{"formula": "Ni₂PdP", "sg": "Cmcm, #63", "xc": "r2SCAN", "atomic volume [Å3/atom]": 11.8}
{"formula": "Ti₄CN₃", "sg": "R3̄m, #166", "xc": "r2SCAN+rVV10", "atomic volume [Å3/atom]": 9.6}
{"formula": "RbCd(NO₂)₃", "sg": "R3, #146", "xc": "r2SCAN+rVV10", "atomic volume [Å3/atom]": 13.6, "experimental value": "volume 14.11 Å³/atom (diffraction)"}
{"formula": "La₂Fe₂P₂N", "sg": "C2/m, #12", "xc": "r2SCAN", "atomic volume [Å3/atom]": 17.5}
{"formula": "RbAgS₃", "sg": "C2/c, #15", "xc": "r2SCAN", "atomic volume [Å3/atom]": 27.2}
{"formula": "Al₁₅Ge₁₆WO₄₈", "sg": "P312, #149", "xc": "r2SCAN", "atomic volume [Å3/atom]": 11.8}
{"formula": "Fe₃AlSi₂", "sg": "P4/mmm, #123", "xc": "r2SCAN", "atomic volume [Å3/atom]": 10.5}
{"formula": "BaTa2O6", "sg": "P-31m", "xc": "HSEsol", "atomic volume [Å3/atom]": 15.3}
{"formula": "Hf₃Zn₁₁", "sg": "Immm, #71", "xc": "r2SCAN", "atomic volume [Å3/atom]": 15.5}
{"formula": "NpRhGa₅", "sg": "P4/mmm, #123", "xc": "r2SCAN+rVV10", "atomic volume [Å3/atom]": 17.9}
{"formula": "ZnSc₈In₄O₁₈", "sg": "P3̄, #147", "case": "no spin", "xc": "r2SCAN", "atomic volume [Å3/atom]": 12.3}
{"formula": "HgSnF6", "sg": "R-3", "xc": "r2SCAN+rVV10", "atomic volume [Å3/atom]": 14.5}